ordered SnSe1.75S0.25 (R3m) was studied in DD-r2SCANH, where its calculated electronic band gap equals 1.23 eV.
B5P2AsBi2 (C2) (at 10 GPa) was studied in HSE06 hybrid DFT, where its calculated electronic band gap equals 1.48 eV.
AgNCO (P2_1/m) (ε_[100] = -4.5%, uniaxial) was studied in rVV10, where its calculated electronic band gap equals 2.74 eV.
Within HSE12, ordered Al0.8Ga0.2P0.2As0.8 (R3m) is found to have a calculated electronic band gap of 2.22 eV.
Ba2N2Br (C2/c) (ε_[100] = -1.6%, uniaxial) was studied in r2SCAN meta-GGA, where its calculated electronic band gap equals 0.00 eV.
Within r2SCAN meta-GGA, AgZr2Si (P4/mmm) (in the unit cell of Zr2AgAl) is found to have a calculated electronic band gap of 0.00 eV.
Within HSE12s+SOC, WTaN2 (Pmn2_1) is found to have a calculated electronic band gap of 0.00 eV.
BiHgBaRb (F-43m) (in the unit cell of KBaHgBi) was studied in HSE06 hybrid DFT, where its calculated electronic band gap equals 1.02 eV.
Within HSE12s+SOC, Sn3SSe3Te2 (P3m1) is found to have a calculated electronic band gap of 0.00 eV.
Within DFT (PBEsol), rock-salt HfC (Fm-3m) (+1.5% uniaxial strain along [110]) is found to have a calculated electronic band gap of 0.00 eV.
Within r2SCAN+rVV10, ordered Ta0.5Nb0.5OBr2I (Cm) (ε_[001] = +0.8%, uniaxial) is found to have a calculated electronic band gap of 1.16 eV.
ordered Hg0.25Zn0.75Te (P-43m) was studied in EV93, where its calculated electronic band gap equals 1.11 eV.
HfLi2I6 (P-31m) was studied in DFT-LDA, where its calculated electronic band gap equals 1.89 eV.
Within HSE06 hybrid DFT, ordered SrZn0.5Cd1.5SnSi (C2) (in the unit cell of Sr2ZnCd3Ge2Si2) is found to have a calculated electronic band gap of 0.00 eV.
Within HSE06 hybrid DFT, CdSiCl6 (R-3) is found to have a calculated electronic band gap of 3.63 eV.
Within HSE12s, molybdenum diphosphide (Cmc2_1) (ε_[100] = -1.5%, uniaxial) is found to have a calculated electronic band gap of 0.00 eV. In the lab, unstrained MoP2 (orthorhombic Cmc21) shows a band gap of 0 eV (metallic, no gap).
Sb2S2Te (R-3m) (under biaxial strain of +0.75% in the (0001) plane) was studied in DD-r2SCANH, where its calculated electronic band gap equals 0.98 eV.
ordered Cd0.75Hg0.25Te (R3m) (ε_[1-100] = +0.75%, uniaxial) was studied in B3PW91, where its calculated electronic band gap equals 1.11 eV. Measurements on Cd0.75Hg0.25Te (alloy, F-43m) find an optical gap of 1.03 eV (film, electrodeposited, annealed at 300 C, optical absorption).
Cu3BiTe4 (C2/m) was studied in HSE06 hybrid DFT, where its calculated electronic band gap equals 0.00 eV.
Within HISS+SOC, stannite-type ZnCu2SiTe4 (under biaxial strain of -2.4% in the (100) plane) is found to have a calculated electronic band gap of 1.14 eV. Measurements on unstrained ZnCu2SiTe4 (tetragonal, I-42m) find a band gap of 1.47 eV.
Within HSE06+D3(BJ), 1T-titanium diselenide (ε_[11-20] = +3.6%, uniaxial) is found to have a calculated electronic band gap of 0.00 eV. In experiments on unstrained TiSe2 (1T, normal (undistorted) phase, P-3m1), the band gap is 0.08 eV (single crystal, ARPES).
Within optB88-vdW, germanium monoxide (P4/nmm) is found to have a calculated electronic band gap of 1.97 eV.
Within DFT-LDA, Sc2SiGe (Amm2) (+1.12% shear strain between [010] and [001]) is found to have a calculated electronic band gap of 0.00 eV.
Lu2KF7 (Cmmm) was studied in HSE06 hybrid DFT, where its calculated electronic band gap equals 8.62 eV.
Within rVV10, VSeBr (P2_1/m) is found to have a calculated electronic band gap of 0.34 eV.
NiCo2Ga3 (P4/mmm) was studied in r2SCAN meta-GGA, where its calculated electronic band gap equals 0.00 eV.
CaIrRuSi2 (I-4m2) (on the lattice of CaIrRuGe2) was studied in r2SCAN meta-GGA, where its calculated electronic band gap equals 0.00 eV.
Within HSE06 hybrid DFT, PdTl2O2 (Cmc2_1) (remark: doubtful: it relaxed to a cell whose proportions differ from the given one's by over 8%) is found to have a calculated electronic band gap of 1.16 eV.
CdSbBr (P21/m) was studied in HSE06+D3(BJ), where its calculated electronic band gap equals 1.26 eV.
WSSe (R3m) (at a pressure of 4 GPa) was studied in HSE06+D3(BJ), where its calculated electronic band gap equals 1.23 eV. Experiment gives WSSe (R3m) an optical gap of 1.84 eV (film, 1 layer, photoluminescence band centre).
Within r2SCAN+SOC, Zn2HgPI3 (Pm) (on the lattice of Zn2HgAsI3) is found to have a calculated electronic band gap of 1.93 eV.
Within HSE06 hybrid DFT, ordered Hg0.5Zn0.5S0.5Se0.5 (Cm) is found to have a calculated electronic band gap of 1.12 eV.